Task: estimate the r2SCAN result for cubic Cd1 Li1 Pt1 V1 in F-43m, No. 216.
Answer: volume per atom 14.9 Å3/atom

Task: estimate the PET-OMat-S (machine-learned potential) result for tetragonal Ga1 Ir3 La2 Si4 in P-4m2, No. 115 (under 1.5 GPa).
Answer: volume per atom 18.0 Å3/atom

Q: What does HSE06+D3 give for CO2-III (under 2 GPa)?
A: The volume per atom is 12.9 Å3/atom.
Experimentally, CO2 (Pa-3) at ambient pressure has a volume of 14.82 Å³/atom (150 K, diffraction).

Q: What does PBEsol give for monoclinic Ag1 La1 Sr1 Zn1 in Cm, No. 8?
A: The volume per atom is 28.1 Å3/atom.

Task: estimate the PBEsol result for tetragonal Li5 P1 Te1 in P4/mmm, No. 123.
Answer: volume per atom 16.7 Å3/atom

Q: What does PET-OMat-S (machine-learned potential) give for Y2C3 in I-43d (at 4 GPa)?
A: The volume per atom is 13.6 Å3/atom.

Q: What does PET-MAD-S 1.6 (machine-learned potential) give for AgCu2Cl4 in P-42m?
A: The volume per atom is 23.6 Å3/atom.

Task: estimate the TM result for orthorhombic Nb1 Ni1 in Pmma, No. 51 ([001] axis strained uniaxially by +1.2%).
Answer: volume per atom 14.0 Å3/atom

Task: estimate the MACE-MPA-0 (machine-learned potential) result for trigonal Cr1 O8 Rb1 S2 in P-3, No. 147.
Answer: volume per atom 14.8 Å3/atom

Q: What does HSE06+D3 give for monoclinic C26H8F4N4S2 in P2_1/c, No. 14 (under 0.5 GPa)?
A: The volume per atom is 11.5 Å3/atom.
In experiments on C26H8F4N4S2 (P21/c) at ambient pressure, the volume is 12.05 Å³/atom (298 K, diffraction).

Q: What does MACE-MPA-0 (machine-learned potential) give for cubic La1 Pt1 Sn1 in F-43m, No. 216?
A: The volume per atom is 28.0 Å3/atom.
In experiments on La1 Pt1 Sn1 (Pnma), the volume is 23.63 Å³/atom (diffraction).

Task: estimate the vdW-DF result for monoclinic Mo1 Nb1 in C2/m, No. 12.
Answer: volume per atom 17.4 Å3/atom

Q: What does SevenNet-0+D3(BJ) (machine-learned potential) give for monoclinic Hf1 Na1 O5 P1 in C2/c, No. 15?
A: The volume per atom is 12.6 Å3/atom.

Task: estimate the PET-OMat-S (machine-learned potential) result for tetragonal Ag1 In2 Ni3 Zr2 in P-4m2, No. 115 ([001] axis strained uniaxially by -3%).
Answer: volume per atom 16.6 Å3/atom

Task: estimate the PBEsol result for La6In2N in Fm-3m.
Answer: volume per atom 28.6 Å3/atom

Q: What does r2SCAN give for cubic Cd1 Pd7 in Fm-3m, No. 225?
A: The volume per atom is 15.4 Å3/atom.